InNb$_{3}$ in Pm$\bar{3}$n, cubic | SevenNet-l3i5 (machine-learned potential) | V/N: 19 A^3/atom; vs measured: volume 18.64 Å³/atom (diffraction)
zinc-blende BeSe in F-43m | PET-OMAD-S (machine-learned potential) | bulk modulus B: 76 GPa; vs measured: bulk modulus 92.2 GPa (zinc blende (B3), powder, 300 K)
TiCu in P4/mmm, on the lattice of TiGa | DFT-LDA | net magnetic moment μ: 0.0 μB/atom
AlCuWTi in F$\bar{4}$3m, cubic | DFT-LDA | near-Fermi-level density of states (DOS, window half-width ≈ 0.2 eV): 0.851 states/eV per atom | Fermi velocity averaged over the Fermi surface: 2.284 10⁵ m/s